## actinium phosphide [Fm-3m, no. 225], (100) surface
r2SCAN+rVV10 results
ionization energy: 3.73 eV

## lead dioxide [P-3m1, no. 164], (0001) surface
optB86b-vdW results
ionization energy: 8.08 eV

## fluorite-type barium fluoride, (111) surface
r2SCAN results
ionization energy: 7.62 eV

## zinc-blende indium arsenide [F-43m, no. 216], (110) surface
r2SCAN+rVV10 results
ionization energy: 5.10 eV
experiment: ionisation energy 5.42 eV ((110) face)

## SnTl$_2$O$_3$ [Cmcm, no. 63], (100) surface
r2SCAN results
ionization energy: 4.64 eV

## RhSbS [Pmn2$_1$, no. 31], (110) surface
r2SCAN+rVV10 results
ionization energy: 5.08 eV

## Be$_2$CaN$_2$ [I4/mcm, no. 140], (001) surface
r2SCAN+rVV10 results
ionization energy: 1.96 eV

## PdLi$_2$O$_2$ [Immm, no. 71], (011) surface
r2SCAN results
ionization energy: 3.87 eV

## Pb$_2$TlCl$_2$F$_5$ [R3m, no. 160], (0001) surface
r2SCAN+rVV10 results
ionization energy: 8.25 eV

## stishovite (silica) [P4$_2$/mnm, no. 136], (100) surface
r2SCAN+rVV10 results
ionization energy: 8.93 eV
experiment: SiO2 (amorphous): ionisation energy 9.4 eV

## GeSi$_{10}$N$_{12}$ [I-43m, no. 217], (100) surface
r2SCAN results
ionization energy: 6.08 eV

## ThAuN [R-3m, no. 166], (0001) surface
r2SCAN+rVV10 results
ionization energy: 5.12 eV

## RuSrS$_2$ [R-3m, no. 166], (10-14) surface
r2SCAN results
ionization energy: 3.51 eV

## Be4P6N12S [I-43m], (100) surface
r2SCAN results
ionization energy: 6.50 eV

## chalcopyrite zinc silicon arsenide, (110) surface
r2SCAN+rVV10 results
ionization energy: 5.38 eV

## NbLiTe$_2$ [P6$_3$/mmc, no. 194], (0001) surface
r2SCAN+rVV10 results
ionization energy: 2.48 eV